Calculated properties

According to r²SCAN, Ba2ZrS4 (I4/mmm) has a r2SCAN high-frequency relative permittivity of 6.43.
At the r²SCAN level, trigonal BaCa₂O₃ (P-3m1) shows a r2SCAN high-frequency relative permittivity of 3.77.
At the r²SCAN level, La5AlSi2O13 (Pm) shows a r2SCAN high-frequency relative permittivity of 3.69.
According to r²SCAN, monoclinic SrSnGeO₅ (C2/c) has a r2SCAN high-frequency relative permittivity of 3.46.
According to r²SCAN, monoclinic Na₂ZrSe₃ (C2/m) has a r2SCAN high-frequency relative permittivity of 6.51.
According to r²SCAN, monoclinic Pr₂(CN₂)₃ (C2/m) has a r2SCAN high-frequency relative permittivity of 4.25.
At the r²SCAN level, tetragonal Cu₂InBSe₄ (I-4) shows a r2SCAN high-frequency relative permittivity of 9.33.
According to r²SCAN, tetragonal AgGa₅Se₄S₄ (P-42m) has a r2SCAN high-frequency relative permittivity of 6.40.
At the r²SCAN level, monoclinic Ge(TeO₃)₂ (P2₁/c) shows a r2SCAN high-frequency relative permittivity of 3.58.
According to r²SCAN, CaNb2O6 (P21/c) has a r2SCAN high-frequency relative permittivity of 4.91.
At the r²SCAN level, monoclinic HfS₃ (P2₁/m) shows a r2SCAN high-frequency relative permittivity of 6.80.
According to r²SCAN, tetragonal ZnCN₂ (I-4m2) has a r2SCAN high-frequency relative permittivity of 3.50.
According to r²SCAN, rhombohedral Ho₂SnI₂ (R-3m) has a r2SCAN high-frequency relative permittivity of 13.19.
At the r²SCAN level, FeAl3 (P42/mnm) shows a r2SCAN high-frequency relative permittivity of 21.18.
According to r²SCAN, trigonal Mg₄Sb₂O₉ (P-3c1) has a r2SCAN high-frequency relative permittivity of 3.38.
According to r²SCAN, orthorhombic SrNb₂O₄ (Pbcm) has a r2SCAN high-frequency relative permittivity of 7.84.
Experiment gives MgSiO3 (Pbca) an electronic permittivity of 2.76 (along a, 60 K, polarised infrared reflectance). At the r²SCAN level, orthorhombic MgSiO₃ perovskite shows a r2SCAN high-frequency relative permittivity of 3.18.
When Ta2O5 (phase not stated) is measured, the electronic permittivity is 4.84 (refractive index squared). According to r²SCAN, B-Ta₂O₅ (C2/c) has a r2SCAN high-frequency relative permittivity of 5.17.
At the r²SCAN level, cubic Cd₃ZnSe₄ (P-43m) shows a r2SCAN high-frequency relative permittivity of 6.53.
At the r²SCAN level, NaGaTe2 (I4/mcm) shows a r2SCAN high-frequency relative permittivity of 8.06.
At the r²SCAN level, defect chalcopyrite CdIn2Te4 (I-4) shows a r2SCAN high-frequency relative permittivity of 8.45.
According to r²SCAN, Al4CO4 (Cmc21) has a r2SCAN high-frequency relative permittivity of 3.14.
At the r²SCAN level, Ga2SiS (I-42d) shows a r2SCAN high-frequency relative permittivity of 10.20.
According to r²SCAN, monoclinic GaV₃O₉ (C2/c) has a r2SCAN high-frequency relative permittivity of 3.82.
According to r²SCAN, cubic Y₃Cu₃Sb₄ (I-43d) has a r2SCAN high-frequency relative permittivity of 22.57.
According to r²SCAN, rhombohedral MgSb₂Te₄ (R-3m) has a r2SCAN high-frequency relative permittivity of 19.94.
According to r²SCAN, trigonal GeSiO₄ (P3₁21) has a r2SCAN high-frequency relative permittivity of 2.63.
At the r²SCAN level, tetragonal TiSn₂O₆ (P4₂/mnm) shows a r2SCAN high-frequency relative permittivity of 4.89.
According to r²SCAN, trigonal SrMg₂As₂ (P-3m1) has a r2SCAN high-frequency relative permittivity of 7.44.
According to r²SCAN, orthorhombic CdAsP (I2₁2₁2₁) has a r2SCAN high-frequency relative permittivity of 11.02.
In experiments on CdSiAs2 (I-42d), the electronic permittivity is 11.6 (in the basal plane). According to r²SCAN, chalcopyrite CdSiAs₂ has a r2SCAN high-frequency relative permittivity of 11.38.
At the r²SCAN level, orthorhombic Ag₃PSe₄ (Pmn2₁) shows a r2SCAN high-frequency relative permittivity of 8.19.